Simulation summary

1. Na₂YSbSe₄ (P2/m): MACE-MPA-0+D3(BJ) (machine-learned potential) (remark: without LO-TO splitting) highest optical phonon frequency at Γ 213 cm^-1
2. palladium platinum antimonide PdPt₂Sb₂ (R3̄m): HISS (remark: without LO-TO splitting) highest optical phonon frequency at Γ 189 cm^-1
3. SrPdSb (P-6m2): r2SCAN meta-GGA (remark: without LO-TO splitting) highest optical phonon frequency at Γ 191 cm^-1
4. Zr-Ta compound Zr₅Ta (P6̄2m): HSE06 hybrid DFT (remark: without LO-TO splitting) highest optical phonon frequency at Γ 214 cm^-1
5. HfZrPd2 (Pmmm): DFT (PBEsol) (remark: without LO-TO splitting) highest optical phonon frequency at Γ 168 cm^-1
6. InAl6P6As (R3m): HSE06 hybrid DFT (remark: without LO-TO splitting) highest optical phonon frequency at Γ 487 cm^-1
7. Mg-Y-Au compound MgYAu₄ (F4̄3m): HSE12s (remark: without LO-TO splitting) highest optical phonon frequency at Γ 212 cm^-1
8. Rb2NaInF6 (I4/m), +3.6% biaxial strain in the (110) plane: DFT (PBEsol) (remark: without LO-TO splitting) highest optical phonon frequency at Γ 480 cm^-1
9. Hf-Zr-Pd compound HfZr₂Pd (P4/mmm): r2SCAN meta-GGA (remark: without LO-TO splitting) highest optical phonon frequency at Γ 183 cm^-1
10. CaHgAsCl (R3̄m): rVV10 (remark: without LO-TO splitting) highest optical phonon frequency at Γ 219 cm^-1
11. delafossite copper indium oxide, +1.5% uniaxial strain along [11-20]: PBEsol+D3 (remark: without LO-TO splitting) highest optical phonon frequency at Γ 655 cm^-1; vs lab value: unstrained CuInO2 (3-layer polytype, R-3m): highest zone-centre phonon = 678 cm⁻¹ (powder, Raman)
12. Co-Pt-Ni compound Co₂PtNi (I4/mmm): PET-OMat-S (machine-learned potential) (remark: without LO-TO splitting) highest optical phonon frequency at Γ 240 cm^-1
13. Mn-Sn compound MnSn₄ (Im3̄m): DFT-LDA (remark: without LO-TO splitting) highest optical phonon frequency at Γ 234 cm^-1
14. Al₂BNP₂ (Cm), on the lattice of Ga2BNP2: HSE06 hybrid DFT (remark: without LO-TO splitting) highest optical phonon frequency at Γ 857 cm^-1
15. MgHgSe2 (P3m1), on the lattice of MgHgS2: DFT (PBEsol) (remark: without LO-TO splitting) highest optical phonon frequency at Γ 345 cm^-1
16. L1₂-ordered Pt₃Ag, +1.6% biaxial strain in the (001) plane: DFT-LDA (remark: without LO-TO splitting) highest optical phonon frequency at Γ 217 cm^-1
17. Cs2PbSb2 (Ibam): DFT (PBEsol) (remark: without LO-TO splitting) highest optical phonon frequency at Γ 148 cm^-1
18. Au-Pd compound AuPd (I4₁/amd), on the lattice of AuCu: DFT (PBEsol) (remark: without LO-TO splitting) highest optical phonon frequency at Γ 234 cm^-1
19. strontium nickel fluoride SrNiF₆ (R3̄m), -1.5% biaxial strain in the (11-20) plane: r2SCAN meta-GGA (remark: without LO-TO splitting) highest optical phonon frequency at Γ 645 cm^-1
20. In₂Al₄AsSb₅ (P3m1), on the lattice of Ga2Al4AsSb5: PET-OMat-S (machine-learned potential) (remark: without LO-TO splitting) highest optical phonon frequency at Γ 361 cm^-1
21. Ti₂SiPTe₂ (P4̄m2): HSE06+D3(BJ) (remark: without LO-TO splitting) highest optical phonon frequency at Γ 420 cm^-1
22. TiSTe (P3̄m1), -4.5% biaxial strain in the (0001) plane, other dimensions held: r2SCAN+rVV10 (remark: without LO-TO splitting) highest optical phonon frequency at Γ 409 cm^-1
23. Au-In-Sn-Bi compound Au₃InSnBi (R3), +3.6% shear strain between [11-20] and [1-100]: PET-OMAD-S (machine-learned potential) (remark: without LO-TO splitting) highest optical phonon frequency at Γ 154 cm^-1
24. Mg-Au-Cu compound Mg₂AuCu (Fm3̄m): MACE-MPA-0 (machine-learned potential) (remark: without LO-TO splitting) highest optical phonon frequency at Γ 255 cm^-1
25. lutetium bismuth oxide LuBiO₃ (R3̄): DFT (PBEsol) (remark: without LO-TO splitting) highest optical phonon frequency at Γ 549 cm^-1
26. Rb₂CaCl₂I₂ (I4/mmm), +2% biaxial strain in the (001) plane, other dimensions held: r2SCAN meta-GGA (remark: without LO-TO splitting) highest optical phonon frequency at Γ 239 cm^-1
27. ilmenite cadmium metastannate, +1.5% uniaxial strain along [11-20]: r2SCAN meta-GGA (remark: without LO-TO splitting) highest optical phonon frequency at Γ 618 cm^-1
28. Ta₂CN (P3m1), -1% biaxial strain in the (0001) plane: DFT (PBEsol) (remark: without LO-TO splitting) highest optical phonon frequency at Γ 700 cm^-1
29. Ag-In compound AgIn₅ (P6̄2m): DFT (PBEsol) (remark: without LO-TO splitting) highest optical phonon frequency at Γ 119 cm^-1
30. Cd₃Zn₃SeTe₅ (P3m1): DFT (PBEsol) (remark: without LO-TO splitting) highest optical phonon frequency at Γ 216 cm^-1
31. Bi₂STeF₂ (P3m1): r2SCAN+D3(BJ) (remark: without LO-TO splitting) highest optical phonon frequency at Γ 265 cm^-1
32. Ir-Ag compound IrAg₇ (Fm3̄m): PET-OMat-S (machine-learned potential) (remark: without LO-TO splitting) highest optical phonon frequency at Γ 177 cm^-1